First-principles data

Crystal & Symmetry & System & Method & Remark & Result & measured \\
\hline
Li2KICl2 & I-42m & - & LDA & - & ΔH_f -1.92 eV per atom & - \\
Br4Cs2I2Sn & I4/mmm, no. 139 & - & r²SCAN & doubtful & hole effective mass (harmonic mean over directions) 1.036 m_0 & - \\
CoIrNi6 & P4/mmm, no. 123 & - & OFR2 & - & electronic density of states near the Fermi level (within about 0.2 eV) 1.467 states/eV per atom; degree of spin polarisation around E_F -57.86 %; largest local spin magnetic moment μ_spin 1.888 μB & - \\
Mg3Nb2O8 & C2/m, no. 12 & - & SevenNet-l3i5 (machine-learned potential) & - & volume per atom 12.3 Å³ per atom & - \\
Hf3O8Ti & P-4m2, no. 115 & at the lattice parameters of Hf3ZrO8 & r²SCAN & - & hole effective mass (harmonic mean over directions) 1.516 m_0 & - \\
K2SnI6 & P4/mnc & - & r²SCAN & - & hole effective mass (harmonic mean over directions) 1.003 m_0; structural energy difference relative to the Fm-3m form -22.80 meV atom⁻¹ & - \\
Ni3Se4V & Ima2, no. 46 & - & PBEsol & - & ΔH_f -0.36 eV per atom & - \\
Ag2CuPTe4 & I-4, no. 82 & - & PET-MAD-S 1.6 (machine-learned potential) & - & lowest optical phonon frequency at Γ (imaginary shown as negative) 27.71 1/cm & - \\
Cd2SSeTe2Zn2 & Amm2, no. 38 & -2.4% (001) biaxial strain & PBEsol+D3(BJ) & doubtful: the differences between the cells may be largely numerical noise or rounding & electron band mass 0.08 m_0 & - \\
H6RhY & R-3m, no. 166 & uniaxially strained by -2% along [0001] & HSE06 & - & volume per atom 8.0 Å³ per atom & - \\
CrV7 & I4/mmm, no. 139 & - & optB86b-vdW & - & electronic density of states near the Fermi level (within about 0.2 eV) 1.610 states/eV per atom & - \\
AgAuK2Se2 & C2/m, no. 12 & - & HSE06 & - & computed E_gap 2.69 eV & - \\
AuS2V & R-3m, no. 166 & - & PBEsol+DMFT & - & long-time d-shell moment in the paramagnet (maximum over sites) 0.561 μB; largest instantaneous d-shell magnetic moment 1.944 μB; quasiparticle mass renormalization 1.489 & - \\
C20H8S2 & P2_1/c, no. 14 & 1.5 GPa & r²SCAN+D3(BJ) & doubtful: two programs disagree under rVV10 & a-axis length 9.480 Å; b lattice parameter 3.997 Å; c-axis lattice parameter 17.08 Å & C20H8S2 (P21/c): a = 9.659, b = 4.373 Å (single crystal, 173 K, single-crystal X-ray diffraction, on the paper's own axes) \\
NbMo15 & Pm-3m & - & PET-OMAD-S (machine-learned potential) & without LO-TO splitting & top zone-centre optical mode 260 1/cm & - \\
Ga2Ir2Mg & P4/mbm, no. 127 & 1.5 GPa & LDA & - & computed E_gap 0.00 eV & - \\
CeCu2Si2 & I4/mmm, no. 139 & 12 GPa & r²SCAN & - & volume per atom 14.9 Å³ per atom & CeCu2Si2 (I4/mmm) at ambient pressure: volume 16.59 Å³/atom (198 K, diffraction) \\
ThSi2-type BaGe2 & I41/amd & - & HSE06 & doubtful: it includes the strain energy of another functional's geometry & ΔH_f -0.51 eV per atom & - \\
Ge3SiSr4 & Cm, no. 8 & - & r²SCAN & - & ΔH_f -0.68 eV per atom & - \\
BeHg3S4 & R3m, no. 160 & - & TASK & - & hole effective mass (harmonic mean over directions) 0.301 m_0 & - \\
AlMo5Ti & Fmm2, no. 42 & 1.5 GPa & r²SCAN & - & electronic density of states near the Fermi level (within about 0.2 eV) 0.668 states/eV per atom & - \\
AuAgCl6 & P312 & at 1.5 GPa & ωB97X & doubtful & computed lowest direct bandgap 5.505 eV & - \\
HfSi & Cmmm, no. 65 & - & r²SCAN & - & ρ 9.818 g/cm³; nearest-neighbor distance averaged over all atoms 2.702 Å; a-axis length 3.868 Å; b lattice parameter 4.786 Å; c-axis lattice parameter 3.775 Å; Hf-site bond length averaged over the 12 nearest neighbours 2.942 Å & HfSi (FeB type, Pnma): density 10.27 g/cm³ \\
AlMo4Ti & C2/m, no. 12 & uniaxially strained by +0.75% along [001] & EAM (force field) & - & strain energy E_s 0.607 meV atom⁻¹; tension-positive uniaxial stress 1.606 GPa & - \\
Co3Fe4Mn & Pmmm, no. 47 & - & r²SCAN+SOC & - & net spin moment 2.37 μB/atom & - \\
C18H10Cl2O2S2 & P-1, no. 2 & - & r²SCAN+D3(BJ) & doubtful & electron band mass 5.53 m_0 & - \\
Co4NiRhRu2 & P4/mmm, no. 123 & - & MACE-MPA-0 (machine-learned potential) & - & volume per atom 12.2 Å³ per atom & - \\
As3Ga4InP2 & Imm2, no. 44 & -3% (001) biaxial strain & GFN1-xTB (tight binding) & - & volume per atom 22.9 Å³ per atom & - \\
BaFeO5Sr2 & Immm, no. 71 & AFM, alternating (001) planes & r²SCAN & doubtful & net spin moment 0.00 μB/atom & - \\
O5Pr2S2Zr2 & I4/mmm, no. 139 & 7.5 GPa & PBEsol+SOC & - & largest local spin magnetic moment μ_spin 1.837 μB; largest absolute orbital contribution to an atom's magnetic moment 1.907 μB & - \\
La2CoPtGa4Al8 & I4/mmm & - & r²SCAN & - & electronic density of states near the Fermi level (within about 0.4 eV) 0.259 states/eV per atom & - \\
Co4CuZr & F-43m, no. 216 & ↑↑ spin arrangement & PBEsol & - & net spin moment 0.69 μB/atom & - \\